First-principles data

Within r²SCAN+rVV10, orthorhombic Dy$_{2}$CN$_{3}$Br (space group No. 65) (remark: 4f levels left out) is found to have a theoretical minimum direct energy gap of 2.89 eV.
tetragonal calcium tantalum oxide (Ca$_{3}$Ta$_{2}$O$_{8}$) (space group No. 88) was studied in DFT (r2SCAN), where its net spin moment equals 0.00 μB per atom.
Within DFT (r2SCAN), a (110) slab of orthorhombic lithium copper cobalt oxide (Li$_{2}$CuCoO$_{4}$) (space group No. 74) is found to have a surface energy of 1.02 J/m2.
Within DFT (r2SCAN), hexagonal gold indium oxide (AuInO$_{2}$) (space group No. 194) is found to have a net spin moment of 0.00 μB per atom.
Within DFT (r2SCAN), tetragonal Sc$_{5}$P$_{4}$Se (space group No. 87) is found to have a ħω_p (r²SCAN) of 3.66 eV, a 300 K resistivity of 8-nm-wide square nanowires calculated with the r²SCAN functional of 31.5 μΩ cm, a phonon-limited resistivity at 77 K from the Ziman formula (r2SCAN) of 1.17 μΩ cm, a Drude mean free time of electrons at 300 K from the r2SCAN functional of 24.8 fs, a phonon-limited temperature coefficient of resistivity α (300 K) of 0.411 % per K and a ratio of the largest to the smallest principal resistivity calculated with r2SCAN of 1.09.
Within DFT (r2SCAN), the monoclinic Rb$_{2}$TeF$_{7}$ (001) surface (space group No. 15) (remark: perhaps lowered by a distortion) is found to have a surface energy of 0.16 J/m2.
Within r²SCAN+rVV10, the (100) surface of Cd2TeS (space group P-4m2) is found to have a surface energy of 0.42 J/m2.
LiSrWF8 (space group I-4) was studied in r²SCAN+U, where its V/N equals 13.2 A^3/atom.
Within DFT (r2SCAN), a (0001) slab of rhombohedral lithium bismuth sulfide (Li$_{3}$BiS$_{3}$) (space group No. 148) is found to have a surface energy of 0.25 J/m2.
tetragonal MgCu$_{2}$GeSe$_{4}$ (space group No. 121) was studied in derived from AMSET without the carriers' screening of phonons (r²SCAN's bands fitted to HSE06's, with spin-orbit coupling), and from the phonons' Boltzmann equation (r²SCAN+rVV10), where its peak n-type ZT at 600 K with the lattice thermal conductivity scaled from 300 K equals 0.2.
Within r²SCAN+rVV10, the monoclinic Sc$_{2}$GeTe$_{4}$ (100) surface (space group No. 12) (remark: may be polar) is found to have a surface energy of 0.63 J/m2.
ZnIrSc$_{6}$O (space group F-43m) was studied in DFT (r2SCAN), where its compression modulus equals 98 GPa.
Within DFT (r2SCAN), orthorhombic lanthanum chromium selenide (LaCrSe$_{3}$) (space group No. 62) is found to have a G of 41 GPa and a modulus of elasticity in tension of 105 GPa.
the tetragonal SnGa$_{4}$Sb$_{2}$Se (110) surface (space group No. 82) was studied in DFT (r2SCAN) (remark: may be polar), where its surface energy equals 0.57 J/m2.
Within DFT (r2SCAN), cubic Ti$_{3}$SiO$_{8}$ (space group No. 215) is found to have an electronic contribution to the dielectric constant from r2SCAN of 6.81.
Within DFT (r2SCAN), rhombohedral yttrium titanium nitride (Y$_{8}$TiN$_{6}$) (space group No. 148) is found to have a G of 50 GPa and a modulus of elasticity in tension of 127 GPa.
Within DFT (r2SCAN), tetragonal NiCaSiN (space group No. 129) is found to have a formation enthalpy of -1.01 eV per atom.
Within HISS, tetragonal copper zinc aluminum telluride (CuZn$_{2}$AlTe$_{4}$) (space group No. 82) is found to have a theoretical bandgap energy E$_{g}$ from HISS of 2.42 eV and a theoretical HISS minimum direct gap minus fundamental gap of 0.00 eV.
hexagonal titanium zinc nitride (Ti$_{2}$ZnN) (space group No. 194) was studied in r²SCAN, from the Fermi surface, where its average plasma frequency equals 3.62 eV.
Within an optimally tuned hybrid (PBE-based, with a spin-orbit correction), KZnAs (space group P63/mmc) is found to have a theoretical optimally tuned hybrid-functional separation between the lowest direct gap and the fundamental gap of 0.00 eV.
Within r²SCANh, orthorhombic barium lutetium oxide (Ba$_{2}$Lu$_{2}$O$_{5}$) (space group No. 46) is found to have a theoretical minimum direct energy gap of 3.48 eV, a density ρ of 7.32 g/cc and an E$_{hull}$ (compound itself excluded from the hull) of 38 meV atom⁻¹.
Within DFT (r2SCAN), GaAsO4 (space group P21/c) is found to have a V/N of 9.5 A^3/atom. Measurements on GaAsO4 (P3121) find a volume of 13.61 Å³/atom (173 K, diffraction).
Within Boltzmann equation in r²SCAN+rVV10, orthorhombic magnesium mercury sulfide (Mg$_{2}$HgS$_{3}$) (space group No. 36) (temperature: 300) is found to have a Tr(κ$_{L}$)/3 at 300 K from DFT (r2SCAN) and the Boltzmann transport equation of 2.14 W m⁻¹ K⁻¹, a κ$_{lat}$ along the lowest-conductivity axis (T = 300 K, BTE, r²SCAN) of 1.72 W m⁻¹ K⁻¹, a ratio of largest to smallest principal lattice thermal conductivity at 300 K from the phonon Boltzmann equation at the r²SCAN level of 1.68, an average phonon broadening relative to mode frequency at 300 K from the BTE with the r2SCAN functional of 2.53 % and a relative coherence contribution to the lattice thermal conductivity at 300 K (BTE, r2SCAN) of 8.33 %.
tetragonal ZnAg$_{2}$GeTe$_{4}$ (space group No. 82) was studied in HSE06+D3, where its formation enthalpy equals -0.18 eV per atom.
Within DFT (PBEsol), orthorhombic thorium mercury carbide (Th$_{3}$Hg$_{2}$C) (space group No. 59) is found to have a net spin moment of 0.00 μB per atom.
orthorhombic GeAs$_{4}$O$_{12}$ (space group No. 60) was studied in DFT (r2SCAN), where its V/N equals 12.6 A^3/atom.
trigonal magnesium cadmium telluride (Mg$_{4}$CdTe$_{5}$) (space group No. 156) was studied in r²SCAN+rVV10, where its lattice thermal conductivity along the a axis at 300 K from the Boltzmann transport equation with r2SCAN equals 6.63 W m⁻¹ K⁻¹, its BTE-calculated b-direction phonon thermal conductivity κ$_{ph}$ at 300 K in r2SCAN equals 6.63 W m⁻¹ K⁻¹, its lattice thermal conductivity along the c axis at 300 K (BTE, r2SCAN) equals 3.95 W m⁻¹ K⁻¹, its cutoff MFP giving half of the total lattice thermal conductivity at 300 K by the BTE with the r2SCAN meta-GGA equals 74.5 nm, its isotopically pure average lattice thermal conductivity at 300 K (r2SCAN, BTE) equals 5.94 W m⁻¹ K⁻¹ and its four-phonon contribution to the total scattering rate of heat-carrying phonons at 300 K (BTE, r2SCAN) equals 20.0 %.
Within Boltzmann equation in r²SCAN, Cu2CdSiTeS3 (space group Cm) is found to have a relative coherence contribution to the lattice thermal conductivity at 300 K (BTE, r2SCAN) of 2.84 %, a lattice thermal conductivity anisotropy κ$_{max}$/κ$_{min}$ at 300 K (r2SCAN) of 1.23, a lowest directional κ$_{L}$ at 300 K (r2SCAN) of 3.11 W m⁻¹ K⁻¹, a mean relative phonon linewidth at 300 K (r2SCAN) of 3.8 % and a Tr(κ$_{L}$)/3 at 300 K from DFT (r2SCAN) and the Boltzmann transport equation of 3.44 W m⁻¹ K⁻¹.
h-InYO$_{3}$ was studied in r²SCANh, where its high-frequency dielectric constant equals 3.84, its lowest optical phonon frequency ω$_{opt}$(Γ) equals 77 cm-1 and its highest Γ-point phonon frequency including LO–TO splitting equals 664 cm-1.
A (100) slab of cubic ScRu$_{2}$Al intermetallic (space group No. 225) was studied in DFT (r2SCAN), where its surface energy equals 2.16 J/m2.
monoclinic strontium niobium oxide (Sr$_{4}$Nb$_{25}$O$_{40}$) (space group No. 10) was studied in DFT (r2SCAN), where its density ρ equals 6.22 g/cc, its E$_{hull}$ (compound itself excluded from the hull) equals 26 meV atom⁻¹, its cohesive energy of the solid equals 6.75 eV per atom and its DOS at E$_{F}$ equals 0.16 per eV per atom.
tetragonal silver hafnium telluride (Ag$_{4}$HfTe$_{4}$) (space group No. 121) was studied in DFT (r2SCAN), where its V/N equals 30.4 A^3/atom.